DFT-PBE gives antifluorite beryllium carbide a Hill shear modulus of 229.6 GPa, a VRH Young's modulus of 499.1 GPa, an elastic constant C11 of 569.0 GPa, an elastic constant C12 of 17.66 GPa and an elastic constant C44 of 203.1 GPa. As measured, it has a Young's modulus of 350 GPa.

PET-OMAD-S (machine-learned potential) gives ZnTe (space group F-43m) a Hill shear modulus of 23.45 GPa, a VRH Young's modulus of 60.68 GPa, a relative energy vs. the wurtzite polymorph of -3.33 meV/atom, a Poisson's ratio νH in the Hill approximation of 0.294, a longitudinal acoustic velocity (polycrystalline average) of 3.749 km s⁻¹ and an isotropic aggregate VS of 2.025 km s⁻¹. Measurements on ZnTe (F-43m) find a shear modulus of 23.5 GPa, a Young's modulus of 61.1 GPa, a Poisson's ratio of 0.3 and a longitudinal speed of sound of 3.8 km/s (298 K).

DFT (LDA) predicts that rock-salt CaS (space group Fm-3m) has a Hill shear modulus of 45.46 GPa, a VRH Young's modulus of 111.5 GPa, an elastic constant C11 of 156.2 GPa, an elastic constant C12 of 23.77 GPa, an elastic constant C44 of 35.20 GPa and a Poisson's ratio νH in the Hill approximation of 0.226.

DFT-PBEsol predicts that palladium (Pd) has a Hill shear modulus of 51.26 GPa, a VRH Young's modulus of 142.0 GPa, an elastic constant C11 of 243.2 GPa, an elastic constant C12 of 186.2 GPa, an elastic constant C44 of 75.91 GPa and a Poisson's ratio νH in the Hill approximation of 0.385. Experimentally, Pd (Fm-3m) has a shear modulus of 48.3 GPa, a Young's modulus of 117 GPa (fcc), a C11 of 227 GPa (single crystal), a C12 of 176.1 GPa (0 K, low-temperature limit), a C44 of 71.7 GPa (single crystal, 300 K, adiabatic) and a Poisson's ratio of 0.375.

DFT-PBEsol gives cubic magnesium silicide (under uniaxial strain of -0.75% in the [110] direction) a Hill shear modulus of 44.95 GPa, a VRH Young's modulus of 107.0 GPa, an E_strained − E_unstrained of 0.463 meV/atom, a σ (uniaxial, tension positive) of -0.843 GPa, a Poisson's ratio νH in the Hill approximation of 0.190 and a longitudinal acoustic velocity (polycrystalline average) of 7.610 km s⁻¹. Experimentally, unstrained Mg2Si (Fm-3m) has a shear modulus of 47.6 GPa (single crystal, isotropic average of measured single-crystal elastic constants), a Young's modulus of 117 GPa and a Poisson's ratio of 0.18.

PET-OMAD-S (machine-learned potential) gives tetragonal GaBP₂ (space group P4̄m2) a Hill shear modulus of 67.90 GPa, a VRH Young's modulus of 170.1 GPa, an elastic constant C11 of 214.4 GPa, an elastic constant C12 of 47.11 GPa, an elastic constant C13 of 76.40 GPa and an elastic constant C33 of 201.9 GPa.

PET-OMAD-S (machine-learned potential) gives tetragonal tantalum arsenide (TaAs) (space group I4₁md) a Hill shear modulus of 91.01 GPa, a VRH Young's modulus of 233.5 GPa, an elastic constant C11 of 288.5 GPa, an elastic constant C12 of 156.6 GPa, an elastic constant C13 of 126.9 GPa and an elastic constant C33 of 231.9 GPa.

MACE-MPA-0 (machine-learned potential) predicts that tetragonal ZrTi₂HfN₄ (space group P4mm) has a Hill shear modulus of 131.5 GPa, a VRH Young's modulus of 337.7 GPa, an elastic constant C11 of 444.5 GPa, an elastic constant C12 of 207.0 GPa, an elastic constant C13 of 142.9 GPa and an elastic constant C33 of 469.1 GPa.

SevenNet-0 (machine-learned potential) gives trigonal Nb₂TiC₃ (space group P3̄m1) a Hill shear modulus of 131.3 GPa, a VRH Young's modulus of 341.0 GPa, an elastic constant C11 of 450.4 GPa, an elastic constant C12 of 184.8 GPa, an elastic constant C13 of 214.8 GPa and an elastic constant C33 of 403.2 GPa.

PET-OMAD-S (machine-learned potential) predicts that tetragonal ordered Li₂Se₀.₅S₀.₅ (space group P4/mmm) has a Hill shear modulus of 27.97 GPa, a VRH Young's modulus of 67.27 GPa, a maximum phonon frequency at Γ (simulation cell) of 480.8 cm-1, a mixing energy relative to Li₂S and Li₂Se in the Fm3̄m structure of 6.001 meV/atom, a Poisson's ratio νH in the Hill approximation of 0.202 and a longitudinal acoustic velocity (polycrystalline average) of 5.632 km s⁻¹.

PET-OMAD-S (machine-learned potential) predicts that tetragonal NbGa₃ (space group I4/mmm) has a Hill shear modulus of 69.02 GPa, a VRH Young's modulus of 174.4 GPa, an elastic constant C11 of 205.3 GPa, an elastic constant C12 of 122.1 GPa, an elastic constant C13 of 53.47 GPa and an elastic constant C33 of 237.3 GPa.

PET-OMAD-S (machine-learned potential) gives hexagonal PtCuAl₂ (space group P6̄m2) a Hill shear modulus of 47.38 GPa, a VRH Young's modulus of 126.2 GPa, an elastic constant C11 of 159.2 GPa, an elastic constant C12 of 102.0 GPa, an elastic constant C13 of 93.15 GPa and an elastic constant C33 of 244.7 GPa.

PET-OMAD-S (machine-learned potential) predicts that NaAlSi (space group P4/nmm) (at 2 GPa) has a Hill shear modulus of 24.97 GPa, a VRH Young's modulus of 63.84 GPa, an elastic constant C11 of 90.88 GPa, an elastic constant C12 of 42.12 GPa, an elastic constant C13 of 24.24 GPa and an elastic constant C33 of 75.37 GPa.

DFT-PBEsol gives trigonal CdZn₂S₂Te (space group P3m1) a Hill shear modulus of 23.49 GPa, a VRH Young's modulus of 62.41 GPa, an elastic constant C11 of 96.77 GPa, an elastic constant C12 of 43.18 GPa and an elastic constant C13 of 39.54 GPa.

DFT-PBEsol predicts that tetragonal Sr₂ZnN₂ (space group I4/mmm) has a Hill shear modulus of 37.64 GPa, a VRH Young's modulus of 96.32 GPa, an elastic constant C11 of 127.5 GPa, an elastic constant C12 of 35.19 GPa, an elastic constant C13 of 38.97 GPa and an elastic constant C33 of 183.7 GPa.

DFT-PBEsol gives ZnSnP2 (space group I-42d) (on the lattice of ZnSnAs2) a Hill shear modulus of 35.73 GPa, a VRH Young's modulus of 82.76 GPa, an elastic constant C11 of 74.60 GPa, an elastic constant C12 of 23.06 GPa and an elastic constant C13 of 22.74 GPa.